Computed values

Formula & Symmetry & experiment & Method & Volume per atom [Å^3/atom] \\
\hline
Janus PtSSe & P3m1 & - & PBE+D3(BJ) & 18.4 \\
rock-salt lanthanum antimonide & Fm-3m & volume = 34.35 Å³/atom (diffraction) & MACE-MPA-0 (machine-learned potential) & 35.3 \\
scandium aluminum nitride Sc4AlN5 & I4/mmm & - & PET-MAD-S 1.6 (machine-learned potential) & 10.7 \\
YLuO3 & P63/mmc & - & PET-MAD-S 1.6 (machine-learned potential) & 14.6 \\
hafnium niobium titanium carbide Hf2NbTi2C5 & Imm2 & - & PBE & 11.4 \\
B1 barium telluride & - & volume = 42.62 Å³/atom (diffraction) & PBE & 44.2 \\
Li2CuVS4 & P-42m & - & LAK & 23.7 \\
FeW3 & Fm-3m & - & EAM (force field) & 14.9 \\